When Pt3Li2B (P4332) is measured, a = 6.755 Å. When Pt3Li2B [P4332] is calculated with PBE0, the unit-cell parameter a is 6.781 Å.
When Ir2Sc (Fd-3m) is measured, a = 7.346 Å (C15 Cu2Mg type). We ran PBE+D3 on C15 Ir2Sc [Fd-3m] and found that its unit-cell parameter a is 7.336 Å.
When CrB-type PtZr is calculated with r²SCAN, the unit-cell parameter a is 3.441 Å, the length of lattice vector b is 10.397 Å and the c-axis lattice parameter is 4.280 Å.
Measurements on Ga2Na2GeS6 (Fdd2) find a = 12.405, b = 22.73, c = 7.274 Å (293 K, diffraction, on the paper's own axes). When Ga2Na2GeS6 [Fdd2] is calculated with optB86b-vdW, the unit-cell parameter a is 12.648 Å, the length of lattice vector b is 22.536 Å and the c-axis lattice parameter is 7.243 Å.
In experiments on WCoBa2O6 (Fm-3m), a = 8.103 Å (diffraction). When double perovskite WCoBa2O6 is calculated with r²SCAN0, the unit-cell parameter a is 8.080 Å.
As measured, VCl3 (R-3) has a = 6.045, c = 17.45 Å (X-ray diffraction). When VCl3 [R-3] is calculated with r²SCAN0, the unit-cell parameter a is 6.106 Å and the c-axis lattice parameter is 18.336 Å.
When RbCaF3 (Pm-3m) is measured, a = 4.45 Å (cubic perovskite). When RbCaF3 [Pm-3m] is calculated with PBE+D3, the unit-cell parameter a is 4.477 Å.
When Pb4B2O10S [P21/c] is calculated with optB86b-vdW, the unit-cell parameter a is 6.937 Å, the length of lattice vector b is 15.941 Å, the c-axis lattice parameter is 9.611 Å and the crystallographic angle β is 110.17 degrees.
Experiment gives Cr5TlSe8 (C2/m) a = 18.699, b = 3.594, c = 8.942 Å (diffraction, on the paper's own axes). When pseudo-hollandite Cr5TlSe8 is calculated with vdW-DF2, the unit-cell parameter a is 19.554 Å, the length of lattice vector b is 3.795 Å, the c-axis lattice parameter is 9.375 Å and the crystallographic angle β is 105.38 degrees.
As measured, CuI (F-43m) has a = 6.04 Å (cF8). We ran optB86b-vdW on γ-CuI and found that its unit-cell parameter a is 6.023 Å.
In the lab, Mo4Y2O15 (P21/c) shows a = 6.811, b = 9.583, c = 10.512 Å (monoclinic, single crystal, 293 K, single-crystal X-ray diffraction, on the paper's own axes). We ran r²SCAN+D4 on Mo4Y2O15 [P21/c] and found that its unit-cell parameter a is 6.778 Å, its length of lattice vector b is 9.592 Å, its c-axis lattice parameter is 10.523 Å and its crystallographic angle β is 105.48 degrees.
Measurements on K3B6O10Br (R3m) find a = 10.115, c = 8.859 Å (single crystal). When K3B6O10Br [R3m] is calculated with AM05, the unit-cell parameter a is 10.144 Å and the c-axis lattice parameter is 9.013 Å.
As measured, ZnHo2BaO5 (Pnma) has a = 7.071, b = 12.342, c = 5.712 Å (orthorhombic green phase (BaY2CuO5 type), (Pbnm setting, x-ray powder Rietveld refinement, on the paper's own axes). We ran r²SCAN0 on ZnHo2BaO5 [Pnma] and found that its unit-cell parameter a is 12.215 Å, its length of lattice vector b is 5.656 Å and its c-axis lattice parameter is 7.001 Å.
As measured, LaH2 (Fm-3m) has a = 5.667 Å (fluorite, X-ray diffraction). When fluorite-type LaH2 [Fm-3m] is calculated with HSE, the unit-cell parameter a is 5.647 Å.
Experimentally, AgSc (Pm-3m) has a = 3.412 Å (experimental lattice constant quoted from earlier work). We ran rVV10 on B2 AgSc [Pm-3m] and found that its unit-cell parameter a is 3.443 Å.
In the lab, SiP2 (Pa-3) shows a = 5.691 Å (diffraction). We ran r²SCAN+D3 on cubic SiP2 and found that its unit-cell parameter a is 5.692 Å.
In the lab, Cr (Im-3m) shows a = 2.878 Å (bcc (α), 255 K, iodide-process sample, not very pure). We ran PBE0 on Cr [Im-3m] and found that its unit-cell parameter a is 3.048 Å.
In the lab, LiI (Fm-3m) shows a = 6 Å (rock salt, X-ray diffraction). We ran RPBE on LiI [Fm-3m] and found that its unit-cell parameter a is 6.143 Å.
In experiments on LiIO3 (P63), a = 5.481, c = 5.171 Å (α, single crystal). When LiIO3 [P63] is calculated with HSE06+D3, the unit-cell parameter a is 5.392 Å and the c-axis lattice parameter is 5.001 Å.
In the lab, AlCo (Pm-3m) shows a = 2.86 Å. We ran optB88-vdW on beta-AlCo and found that its unit-cell parameter a is 2.845 Å.
In experiments on BiSbO4 (C2/c), b = 4.889 Å (powder XRD, on the paper's own axes). When kyawthuite (BiSbO4) [C2/c] is calculated with vdW-DF3-opt2, the unit-cell parameter a is 12.058 Å, the length of lattice vector b is 4.965 Å, the c-axis lattice parameter is 5.506 Å and the crystallographic angle β is 106.24 degrees.
Measurements on Ca3Fe2Si3O12 (Ia-3d) find a = 12.048 Å (garnet, 298 K, X-ray diffraction). We ran GGA-PBEsol on Ca3Fe2Si3O12 [Ia-3d] and found that its unit-cell parameter a is 12.043 Å.
Experiment gives MnFe2Si (Fm-3m) a = 5.671 Å (experiment). We ran r²SCAN+D3 on L21 MnFe2Si and found that its unit-cell parameter a is 5.545 Å.
As measured, Bi12GeO20 (I23) has a = 10.143 Å (cubic, single crystal). We ran vdW-DF3-opt2 on Bi12GeO20 [I23] and found that its unit-cell parameter a is 10.174 Å.